Computed values

CoSeS (space group Pmn21), no spin by GGA-PBEsol → a-axis lattice constant 3.494 Å, length of lattice vector b 4.655 Å, lattice constant c 5.554 Å, crystallographic density D_x 6.250 g/cm^3, nearest-neighbor distance averaged over all atoms 2.272 Å
Gd2S3-type Sc2O3 by GGA-PBEsol → compression modulus 187 GPa [experiment: Sc2O3 (Ia-3): bulk modulus 154 GPa]
orthorhombic Nb2Se5 (space group Pmmn, no. 59) by HSE06+D3(BJ) → calculated min. direct gap 1.083 eV, harmonic mean of the directional hole effective masses 0.743 m_e
orthorhombic CAuClSe (space group Cmcm, no. 63), -1% biaxial strain parallel to (010) by SevenNet-0+D3(BJ) (machine-learned potential) (remark: doubtful: it relaxed to a cell whose proportions differ from the given one's by over 8%) → elastic strain energy 0.384 meV/atom, direction-averaged in-plane stress σ_ip (positive for tension) -0.184 GPa
monoclinic Zr2CoPtSi2 (space group C2/m, no. 12) by HSE06 → formation energy from the elements -0.96 eV/atom
tetragonal FeSbO4 (space group I41md, no. 109), +1.2% biaxial strain parallel to (001) by HSE03 (remark: doubtful: the result may have an error that comes from the set-up or the analysis) → maximum local spin moment 4.166 μ_B
trigonal GaSiO3 (space group P-31m, no. 162), +1.5% [1-100]/[0001] shear strain by BLYP → average electron effective mass 0.35 m_e
monoclinic Ba2AlSiP (space group P21/m, no. 11) by HSE06 → calculated min. direct gap 0.880 eV
orthorhombic Cu3In2Ag (space group Amm2, no. 38) by WC → DOS within ~0.2 eV of E_F 0.255 states/eV per atom
orthorhombic HfO2 (space group Pmn21, no. 31) by TASK (remark: doubtful) → average electron effective mass 1.14 m_e
PbO (space group Pm-3m) by GGA-PBEsol → volume per atom 15.7 Å³ per atom [experiment: PbO (P4/nmm): volume 19.84 Å³/atom (diffraction)]
monoclinic KSbI4 (space group C2/m, no. 12), +1.5% biaxial strain parallel to (100) by r2SCAN+D3(BJ) → calculated band gap 1.61 eV
cubic perovskite BaMoO3 (space group Pm-3m) by PET-MAD-S 1.6 (machine-learned potential) → volume per atom 13.2 Å³ per atom
rhombohedral SrBiFeNbO6 (space group R3, no. 146) by mBEEF → maximum local spin moment 3.649 μ_B
orthorhombic Ni2Cu7 (space group Immm, no. 71) by GGA-PBEsol → formation energy from the elements 0.01 eV/atom
tetragonal Na2LiSbSe4 (space group I-4, no. 82) by TASK → onset of the high-absorption region (α ≥ 10/μm) 2.912 eV, reflectance R at λ = 589 nm 15.04 %, real part of the complex refractive index at 589 nm 2.267, 589 nm extinction coefficient 0.000, real part of the complex refractive index at 193 nm 1.437, 193 nm extinction coefficient 1.770
V (space group Im-3m), +2% biaxial strain in the (111) plane by MEAM (force field) → volume per atom 14.2 Å³ per atom [experiment: unstrained V (Im-3m): volume 13.78 Å³/atom (diffraction)]
monoclinic Mo3WSe8 (space group Pm, no. 6) by MACE-MPA-0+D3(BJ) (machine-learned potential) → E − E(R3m ordering) -0.483 meV/atom
orthorhombic Rb2NiBrCl2I (space group Amm2, no. 38), keeping the Rb2PdBrCl2I lattice by r²SCAN → calculated band gap 0.77 eV
hexagonal KSnP (space group P63mc, no. 186) by WC → calculated min. direct gap 0.789 eV
MgCd5ZnTe7 (space group R3m), +1% uniaxial strain along [11-20] by r²SCAN → harmonic mean of the directional hole effective masses 0.285 m_e, elastic strain energy 0.385 meV/atom, uniaxial stress (+ tensile, − compressive) 0.407 GPa
rhombohedral Sn3Si2 (space group R3m, no. 160), -0.8% [11-20] uniaxial strain by N12 → volume per atom 28.1 Å³ per atom
rhombohedral Cd2HgZnS4 (space group R3m, no. 160) by GGA-PBEsol → average electron effective mass 0.08 m_e
cubic ZrS2 (space group Fd-3m, no. 227) by LDA (remark: doubtful: the gap is so narrow that the bands may be crossed or inverted) → calculated min. direct gap 0.119 eV